DFT results

G0W0@r2SCAN gives Ca2HBr2F (space group P-4m2) (start: r²SCAN) a least direct gap by G0W0 from r2SCAN of 7.13 eV and an excess of the least direct gap over the band gap by G0W0 from r2SCAN of 0.00 eV.
G0W0@r2SCAN predicts that Nd2LuGa5O12 (space group I41/acd) (start: r²SCAN) (remark: 4f levels left out) has a least direct gap by G0W0 from r2SCAN of 5.65 eV and an excess of the least direct gap over the band gap by G0W0 from r2SCAN of 0.00 eV.
Experimentally, MgSnN2 (alloy, Fm-3m) has a band gap of 2.3 eV. G0W0@r2SCAN predicts that β-NaFeO2-type MgSnN2 (start: r²SCAN) has a least direct gap by G0W0 from r2SCAN of 2.61 eV and an excess of the least direct gap over the band gap by G0W0 from r2SCAN of 0.00 eV.
G0W0@r2SCAN predicts that rhombohedral MgHfS3 (space group R3c) has a least direct gap by G0W0 from r2SCAN of 3.16 eV and an excess of the least direct gap over the band gap by G0W0 from r2SCAN of 0.16 eV.
G0W0@r2SCAN gives triclinic HgGe2Si2O7 (space group P-1) (start: r²SCAN) a least direct gap by G0W0 from r2SCAN of 5.71 eV and an excess of the least direct gap over the band gap by G0W0 from r2SCAN of 0.15 eV.
G0W0@r2SCAN predicts that orthorhombic MgGa2O4 (space group Imma) has a least direct gap by G0W0 from r2SCAN of 5.49 eV and an excess of the least direct gap over the band gap by G0W0 from r2SCAN of 0.03 eV.
G0W0@r2SCAN predicts that rhombohedral ScAlCO (space group R-3m) (start: r²SCAN) has a least direct gap by G0W0 from r2SCAN of 2.85 eV and an excess of the least direct gap over the band gap by G0W0 from r2SCAN of 1.32 eV.
G0W0@r2SCAN gives trigonal Mg2CdTe3 (space group P3m1) (start: r²SCAN) a least direct gap by G0W0 from r2SCAN of 2.88 eV and an excess of the least direct gap over the band gap by G0W0 from r2SCAN of 0.00 eV.
G0W0@r2SCAN gives monoclinic GaAlS3 (space group Cc) a least direct gap by G0W0 from r2SCAN of 4.01 eV and an excess of the least direct gap over the band gap by G0W0 from r2SCAN of 0.02 eV.
G0W0@r2SCAN predicts that triclinic Na4SnO4 (space group P-1) has a least direct gap by G0W0 from r2SCAN of 4.91 eV and an excess of the least direct gap over the band gap by G0W0 from r2SCAN of 0.00 eV.
G0W0@r2SCAN predicts that orthorhombic Cs2TeSe2 (space group Cmc21) (start: r²SCAN) has a least direct gap by G0W0 from r2SCAN of 2.14 eV and an excess of the least direct gap over the band gap by G0W0 from r2SCAN of 0.02 eV.
When Nd2Sn2O7 (Fd-3m) is measured, the band gap is 3.5 eV (pyrochlore). G0W0@r2SCAN gives pyrochlore Nd2Sn2O7 (remark: 4f levels left out) a least direct gap by G0W0 from r2SCAN of 4.99 eV and an excess of the least direct gap over the band gap by G0W0 from r2SCAN of 0.00 eV.
G0W0@r2SCAN predicts that trigonal ordered Ge0.5Si0.5 (space group P3112) (start: r²SCAN) has a least direct gap by G0W0 from r2SCAN of 2.41 eV and an excess of the least direct gap over the band gap by G0W0 from r2SCAN of 0.44 eV.
G0W0@r2SCAN gives monoclinic Li3Ti4PdPt3In3Sn (space group Cm) (start: r²SCAN) a least direct gap by G0W0 from r2SCAN of 1.00 eV and an excess of the least direct gap over the band gap by G0W0 from r2SCAN of 0.05 eV.
G0W0@r2SCAN predicts that alpha-ZnP2O6 (start: r²SCAN) has a least direct gap by G0W0 from r2SCAN of 8.64 eV and an excess of the least direct gap over the band gap by G0W0 from r2SCAN of 0.09 eV.
G0W0@r2SCAN predicts that hexagonal ordered MgTe0.5Se0.5 (space group P63/mmc) (start: r²SCAN) has a least direct gap by G0W0 from r2SCAN of 2.87 eV and an excess of the least direct gap over the band gap by G0W0 from r2SCAN of 0.59 eV.
When GaS (P63/mmc) is measured, the smallest direct gap is 3.05 eV (hexagonal). G0W0@r2SCAN predicts that β-GaS (space group P63/mmc) (start: r²SCAN) has a least direct gap by G0W0 from r2SCAN of 3.25 eV and an excess of the least direct gap over the band gap by G0W0 from r2SCAN of 0.22 eV.
G0W0@r2SCAN predicts that spinel CdAl2O4 has a least direct gap by G0W0 from r2SCAN of 5.44 eV and an excess of the least direct gap over the band gap by G0W0 from r2SCAN of 0.00 eV.
G0W0@r2SCAN predicts that Sr7Al6HfO18 (space group R-3) (start: r²SCAN) has a least direct gap by G0W0 from r2SCAN of 6.32 eV and an excess of the least direct gap over the band gap by G0W0 from r2SCAN of 0.03 eV.
Measurements on SrGeO3 (Pm-3m) find a smallest direct gap of 3.5 eV (cubic perovskite). G0W0@r2SCAN gives SrGeO3 (space group Pm-3m) (start: r²SCAN) a least direct gap by G0W0 from r2SCAN of 3.31 eV and an excess of the least direct gap over the band gap by G0W0 from r2SCAN of 0.74 eV.
G0W0@r2SCAN predicts that alpha-ZrNI (start: r²SCAN) has a least direct gap by G0W0 from r2SCAN of 2.77 eV and an excess of the least direct gap over the band gap by G0W0 from r2SCAN of 0.00 eV.
When Sc2O3 (Ia-3) is measured, the band gap is 6.0 eV (cubic). G0W0@r2SCAN gives cubic Sc2O3 (space group Ia-3) (start: r²SCAN) a least direct gap by G0W0 from r2SCAN of 6.54 eV and an excess of the least direct gap over the band gap by G0W0 from r2SCAN of 0.00 eV.
Measurements on HgI2 (P42/nmc) find a band gap of 2.1 eV (red tetragonal, 300 K). G0W0@r2SCAN gives α-HgI2 (start: r²SCAN) a least direct gap by G0W0 from r2SCAN of 2.48 eV and an excess of the least direct gap over the band gap by G0W0 from r2SCAN of 0.00 eV.
Experiment gives GeP (C2/m) a band gap of 0.9 eV. G0W0@r2SCAN gives tetragonal GeP (space group P42/m) a least direct gap by G0W0 from r2SCAN of 1.50 eV and an excess of the least direct gap over the band gap by G0W0 from r2SCAN of 0.72 eV.